First-principles data

formula & symmetry & functional & remark & result & experimental value \\
\hline
NbNiAuAl & P4mm & DFT-r2SCAN & - & unscreened free-electron (Drude) plasma energy 6.25 eV; minimum principal-axis bare plasma energy ħω_p,min 4.49 eV; ħω of the lowest plasmon 15.92 eV; fraction of incident sunlight absorbed by an opaque specimen 39 %; visible light transmittance of a 10 nm film 28 %; hyperbolic bandwidth 0.00 eV & - \\
BiRhO$_{3}$ & R3c & r2SCAN + spin-orbit coupling & - & bandgap (r2SCAN, SOC included) 0.66 eV & BiRhO3 (Pnma): band gap 1.3 eV (powder, diffuse reflectance) \\
Nb$_{2}$Pd$_{9}$Cu & P4/mmm & DFT-r2SCAN & - & reflectance at 450 nm 61 %; reflectance at 550 nm 63 %; reflectance at 633 nm 66 %; reflectance at 650 nm 66 % & - \\
Ba$_{2}$NiCu$_{3}$Si$_{2}$ & P3m1 & DFT-r2SCAN & - & imaginary part of the interband dielectric function at 3 eV 6.8; imaginary part of the interband dielectric function at 5 eV 5.0 & - \\
CmSbSe & P4/nmm & r2SCAN+rVV10 & - & heat of formation with spin-orbit effects included -1.476 eV atom⁻¹; electronic density of states N(E$_{F}$) with SO coupling 0.014 per eV per atom & - \\
CuZnSe$_{2}$ & R3m & DFT-r2SCAN & - & worst-axis resistivity scaling figure of merit ρ$_{0}$ × λ 24.9 ×10⁻¹⁶ Ω m² & - \\
Sr$_{2}$PdH$_{4}$ & Pnma & r2SCAN shifted to the HSE06 gap & - & long-wavelength index of refraction 2.37; electronic dielectric constant 5.63; refractive index at 589 nm 2.61; Δn(λ → ∞) 0.042; birefringence Δn at 589 nm 0.082; direct absorption edge (α = 1 μm⁻¹) 2.87 eV & - \\
Ga3AsTe2Se & Cm & r2SCAN+rVV10 & - & bulk modulus divided by modulus of rigidity 1.55; longitudinal elastic wave velocity (v$_{l}$) 3.81 km/s; transverse wave speed c$_{T}$ 2.24 km/s; mean acoustic wave velocity 2.49 km/s; Debye temperature 247 K; κ$_{ph}$,min 0.51 W/(m K) & - \\
BaCa$_{4}$Cu$_{2}$N$_{4}$ & P4/ncc & DFT-r2SCAN & - & V$_{zz}$(N) -2.33 ×10²¹ V/m²; quadrupole asymmetry parameter for nitrogen 0.64; modulus of the nitrogen nuclear quadrupole coupling e²Qq/h 1.15 MHz; highest nuclear quadrupole resonance frequency of nitrogen 1.05 MHz & - \\
Tl$_{3}$OsF$_{8}$ & P6$_{3}$mc & DFT-r2SCAN & - & 2p-projected electron count per F site in the occupied bands 5.5; barycentre of the filled part of the F 2p band referenced to the valence band edge E$_{v}$ -4.43 eV & - \\
CaScAu$_{2}$Si$_{2}$ & P$\bar{6}$m2 & DFT-r2SCAN & - & ⟨q$_{Bader}$⟩(Ca) 1.44 e; ⟨q$_{Bader}$⟩(Sc) 1.59 e; ⟨q$_{Bader}$⟩(Au) -1.39 e; ⟨q$_{Bader}$⟩(Si) -0.12 e & - \\
Ba$_{6}$Er$_{2}$Ga$_{4}$O$_{15}$ & P2/c & DFT-r2SCAN & - & ⟨q$_{Bader}$⟩(Ba) 1.57 e; ⟨q$_{Bader}$⟩(Er) 2.18 e; ⟨q$_{Bader}$⟩(Ga) 1.85 e; ⟨q$_{Bader}$⟩(O) -1.41 e & - \\
copper(I) tetrafluoroborate & P2$_{1}$/c & DFT-r2SCAN & - & band-gap shift per unit pressure -50.0 meV/GPa; calculated dE_g/d ln V 0.81 eV; calculated direct-gap volume deformation potential a$_{V}$ 0.76 eV; hydrostatic bulk modulus 16.2 GPa & - \\
Rb$_{4}$P$_{2}$Se$_{6}$·4H$_{2}$O & Pnnm & DFT-HSE06 & - & calculated minimum direct energy gap 2.47 eV; calculated band gap including spin-orbit coupling 2.46 eV & - \\
Sr2CdSbP & Cmc21 & r2SCAN+rVV10 & - & ⟨q$_{Bader}$⟩(Sr) 1.42 e; ⟨q$_{Bader}$⟩(Cd) 0.23 e; ⟨q$_{Bader}$⟩(Sb) -1.50 e; ⟨q$_{Bader}$⟩(P) -1.57 e & - \\
ordered Mg$_{0.75}$Zn$_{0.25}$Ag & I4/mmm & DFT-r2SCAN & - & ⟨q$_{Bader}$⟩(Mg) 1.56 e; ⟨q$_{Bader}$⟩(Ag) -1.20 e; ⟨q$_{Bader}$⟩(Zn) 0.10 e & - \\
AcCoGeH & P4/nmm & DFT-r2SCAN & - & average volume per atom 18.1 Å3/atom & - \\
VO$_{3}$ & C2/m & r2SCAN+rVV10 & - & shear modulus G 20.5 GPa; E 52.2 GPa; transverse contraction ratio 0.28; crystal density 3.02 g/cm3; hydrostatic bulk modulus 12.6 GPa; universal anisotropy index A^U 12 & - \\
VPt$_{2}$ & Cmcm & DFT-r2SCAN & - & shortest V–Pt distance 2.67 angstrom & - \\
Cu6GeMoS8 & F-43m & DFT-r2SCAN & - & barycentre of the filled part of the Mo 4d band referenced to the valence band edge E$_{v}$ -3.62 eV; 3p-projected electron count per S site in the occupied bands 4.7; barycentre of the filled part of the S 3p band referenced to the valence band edge E$_{v}$ -4.16 eV & - \\
C$_{15}$H$_{30}$O$_{4}$ & P1 & r2SCAN+rVV10 & - & 11 component of the elastic stiffness tensor in Voigt notation 27.2 GPa; 12 component of the elastic stiffness tensor in Voigt notation 8.0 GPa; 13 component of the elastic stiffness tensor in Voigt notation 9.5 GPa; 22 component of the elastic stiffness tensor in Voigt notation 25.3 GPa; 23 component of the elastic stiffness tensor in Voigt notation 15.7 GPa; 33 component of the elastic stiffness tensor in Voigt notation 25.7 GPa & - \\
Zr$_{3}$Pd$_{2}$N & Cmmm & DFT-r2SCAN & - & V$_{zz}$(N) 1.45 ×10²¹ V/m²; quadrupole asymmetry parameter for nitrogen 0.76; modulus of the nitrogen nuclear quadrupole coupling e²Qq/h 0.715 MHz; highest nuclear quadrupole resonance frequency of nitrogen 0.671 MHz & - \\
VFe$_{4}$Zn & F$\bar{4}$3m & DFT-r2SCAN & - & V 3d PDOS at E$_{F}$ (states/eV/V atom) 0.30; Fe 3d PDOS at E$_{F}$ (states/eV/Fe atom) 0.26; Zn 3d PDOS at E$_{F}$ (states/eV/Zn atom) 0.009 & - \\
Gd$_{2}$Al & Pnma & DFT-r2SCAN & - & crystal density 6.99 g/cm3 & density 7.116 g/cm³ (X-ray density) \\
CoZn6 & Fm-3m & DFT-r2SCAN & metallic, and in good metals electrons carry most of the heat & bulk modulus divided by modulus of rigidity 2.52; longitudinal elastic wave velocity (v$_{l}$) 4.59 km/s; transverse wave speed c$_{T}$ 2.34 km/s; mean acoustic wave velocity 2.62 km/s; Debye temperature 322 K; κ$_{ph}$,min 0.88 W/(m K) & - \\
barium pyrovanadate & P$\bar{1}$ & DFT-r2SCAN & - & effective electron mass along a direction 34° from [010] 5.9 m0; electron mass 34° off the a-axis 21 m0 & - \\
Pr$_{4}$Pd$_{10}$In$_{21}$ & C2/m & DFT-r2SCAN & - & Pr 5d PDOS at E$_{F}$ (states/eV/Pr atom) 0.60; Pd 4d PDOS at E$_{F}$ (states/eV/Pd atom) 0.17; In 5s PDOS at E$_{F}$ (states/eV/In atom) 0.052; In 5p PDOS at E$_{F}$ (states/eV/In atom) 0.25 & - \\
Y2Pd5Cu5 & Pmmm & DFT-r2SCAN & - & reflectance at 450 nm 54 %; reflectance at 550 nm 58 %; reflectance at 633 nm 61 %; reflectance at 650 nm 61 % & - \\
MgZn(TeO$_{3}$)$_{2}$ & C2/c & DFT-r2SCAN & - & electron effective mass 1.30 m0 & - \\
CsVSbI$_{6}$ & P312 & r2SCAN+U+rVV10 & - & effective mass of holes in the a–b plane 14 m0; hole effective mass along the c axis 32 m0 & - \\
BaSn$_{6}$Te$_{8}$ & P$\bar{3}$ & r2SCAN+rVV10 & - & ⟨q$_{Bader}$⟩(Ba) 1.42 e; ⟨q$_{Bader}$⟩(Sn) 0.71 e; ⟨q$_{Bader}$⟩(Te) -0.71 e & - \\
Pb$_{2}$MnCl$_{6}$ & P4$_{2}$/mnm & r2SCAN+U+rVV10 & - & heat of formation -1.40 eV atom⁻¹ & - \\